With DFT (r2SCAN), we obtain for cubic BeSm3Ca (Pm-3m, cubic) (remark: 4f moments left out) a maximum on-site magnetic moment of 0.12 μ_B, a saturation magnetization of 0.08 T, an absolute DOS spin polarization at E_F of 8 % and a lowest energy among non-FM spin configurations, referenced to FM of 24 meV per magnetic atom. Calculations on hexagonal Pt2EuSb (P63/mmc, hexagonal) with DFT (r2SCAN) yield a formation energy from the elements of -0.82 eV per atom. Calculations on rhombohedral FeK4Te3O12 (R3m, rhombohedral) with DFT (r2SCAN) yield a formation energy from the elements of -1.42 eV per atom. With hybrid DFT (HSE06), we obtain for orthorhombic Bi4CdCaBa4 (I222, orthorhombic) a calculated direct gap E_g^dir of 1.05 eV. Calculations on rhombohedral MnCaNa2Cl6 (R-3, rhombohedral) (element: Mn) with PBEsol+U+V (U and V by linear response) yield a maximum atomic moment m_max within PBEsol+U+V of 4.53 μ_B. Calculations on monoclinic OsFeO4 (P2/c, monoclinic) (transition: Curie) with r2SCAN linear response yield a T_C^MFA (linear response) of 1142 K, a Weiss temperature from linear-response exchange parameters of 1142 K, an energy width of the spin-wave dispersion from a linear-response (LR) calculation of 200 meV and a magnon stiffness (linear response) of 1139 meV Å². In experiments on Cs2SeCl6 (Fm-3m), the volume is 30.00 Å³/atom (diffraction). Calculations on cubic cesium hexachloroselenate (Cs2SeCl6) (Fm-3m, cubic) with r2SCAN+rVV10 yield a cell volume per atom of 29.6 A^3/atom. Calculations on orthorhombic PdAcYSe2S (Cmcm, orthorhombic) (compare: mixture) with RPBE yield a V_0 (RPBE) of 24.43 A^3/atom and a RPBE enthalpy of formation ΔH_f at 0 K of -1.642 eV per atom. When ScB2 (P6/mmm) is measured, the Young's modulus is 480 GPa (experiment quoted from Levchenko et al.). Calculations on AlB2-type scandium diboride with DFT (r2SCAN) yield a G of 204 GPa and a Young's modulus of 455 GPa. With DFT (PBE), we obtain for triclinic MoS2Cl3 (P-1, triclinic) a formation energy from the elements of -0.72 eV per atom. Calculations on tetragonal MnCsP (P4/nmm, tetragonal) with r2SCAN+rVV10 yield a formation energy from the elements of -0.69 eV per atom. Calculations on cubic AcNa3O3 (Pm-3m, cubic) with HSE06, on r2SCAN's cells yield a rate of change of the HSE06 band gap with pressure of -32.7 meV per GPa and a V(dE_g/dV) from HSE06 of 2.36 eV. Calculations on cubic PbNi3C (Pm-3m, cubic) with DFT (r2SCAN) yield a Ni d-band centre (occupied states only) of -2.21 eV. Calculations on C15b InCu4Yb with DFT (PBE) yield a mass density of 9.45 g/cm³, a decomposition energy ΔE_d (compound minus competing phases) of -23 meV/atom, a cohesive energy of 3.24 eV per atom and an electronic DOS g(E_F) of 0.66 per eV per atom. Calculations on monoclinic strontium cyanate (SrC2O2N2) (C2, monoclinic) with r2SCAN+rVV10 yield a mass density of 3.49 g/cm³ and a cohesive energy of 6.00 eV per atom. With r2SCAN+U, we obtain for monoclinic manganese(III) arsenate (MnAsO4) (C2/c, monoclinic) a calculated direct gap E_g^dir of 1.32 eV.